DFT results

orthorhombic inverse perovskite Sr3SiO by DFT (r2SCAN) -> calculated band gap 0.55 eV; vs experiment: optical gap 0.84 eV (from a Tauc plot for a direct gap, at room temperature, by diffuse reflectance, on a pressed powder)
Tl3AsO4 in P63 by DFT (r2SCAN) -> volume 21.6 Å³ per atom
LiSi2C2 in R-3m by DFT (r2SCAN) -> density 2.76 g/cm³, energy above competing phases 79 meV/atom, cohesive energy 5.42 eV/atom
Hf2ZrO in Cc by Ziman's formula (on r²SCAN's electron-phonon coupling, with PBEsol's spin-orbit correction) -> rise of the phonon-limited resistivity with temperature at 300 K 0.369 % per K
Nb3MoC4 in Cmmm by DFT (r2SCAN) -> shear modulus 211 GPa, Young's modulus 519 GPa
Li2Cd3GeTe3Se2S in P1 by r²SCAN+rVV10 -> volume 27.0 Å³ per atom
Tl2SnTeS2 in Pnma, (102) surface by r²SCAN+rVV10 -> surface energy 0.26 J/m²
defect pyrochlore KTaO3 by DFT (r2SCAN) -> volume 14.8 Å³ per atom; vs experiment: KTaO3 (Pm-3m): volume 12.69 Å³/atom (298 K, diffraction)
AgBiOS in P4/nmm by r²SCAN+rVV10 -> magnetic moment 0.00 μB per atom
La4Ta4W5O27 in P-3c1, wavelength: 633, thickness: 10 by DFT (r2SCAN) -> redness a* 26, yellowness b* 40, chroma C* 48, share of sunlight that a flat surface absorbs 47 %, transmittance of daylight through a film 10 nm thick 87 %, width of the hyperbolic range of photon energy 0.00 eV
Sc4Se5S in C2/m by Boltzmann equation in r²SCAN -> share of the lattice thermal conductivity that is tunnelling between modes at 300 K by the Boltzmann equation in r2SCAN 5.46 %, mean width of the phonons, as a share of their frequency, at 300 K by the Boltzmann equation in r2SCAN 1.94 %
BaMg2Cd4 in I4/mmm by DFT (r2SCAN) -> magnetic moment 0.00 μB per atom
chalcopyrite BeSnAs2 by HSE06+D3 -> calculated band gap 1.26 eV
BAsO3 in P213 by DFT (r2SCAN) -> electronic permittivity 2.11, lowest optical vibration at Γ 45 cm⁻¹, highest vibration at Γ, with the longitudinal shift 1396 cm⁻¹
CsIr3Te8 in C2/m by DFT (r2SCAN) -> formation energy -0.41 eV per atom
AlReO4 in C2/m by DFT (r2SCAN) -> magnetic moment 0.00 μB per atom